Simulation summary

1. ScInN2 (P4/mmm), -0.75% uniaxial strain along [001]: DFT (PBEsol) effective mass of electrons 0.12 m_e
2. 27R-SiC (#160), -2.4% biaxial strain in the (0001) plane: DFT (PBEsol) volume per atom 9.9 Å^3/atom; vs expt.: unstrained SiC (27-layer polytype, R3m): volume 10.34 Å³/atom (diffraction)
3. tetragonal BaTiO3 (P4mm), +2.4% uniaxial strain along [001]: DFT (PBE) unit cell dimension a 3.977 Å, c-axis lattice parameter 4.329 Å, mass per unit volume 5.657 g cm⁻³, average nearest-neighbor distance 2.087 Å, minimum first-shell distance around Ti 1.805 Å, maximum distance from Ti to its first-shell neighbors 2.003 Å; vs expt.: unstrained BaTiO3 (perovskite, P4mm): density 6 g/cm³ (approximate); unstrained BaTiO3 (tetragonal, P4mm): a = 3.994, c = 4.038 Å (phase stable 263-397 K)
4. B2 RuAl (#221): DFT-LDA volume per atom 12.9 Å^3/atom; vs expt.: volume 13.39 Å³/atom (diffraction)
5. Ba$_2$ZrPbO$_6$ (#123): DFT (PBE) volume per atom 15.8 Å^3/atom
6. ordered W$_{0.5}$Mo$_{0.5}$ (#12), +1.5% uniaxial strain along [010]: DFT (PBEsol) maximum distance from W to its first-shell neighbors 2.749 Å, avg. transverse strain ε$_T$ -0.435 %
7. Pb$_2$TiRuO$_6$ (#225): SevenNet-0 (machine-learned potential) volume per atom 12.6 Å^3/atom
8. ordered AlSb$_{0.75}$As$_{0.25}$ (#215): B3PW91 calculated VBM–CBM gap 1.87 eV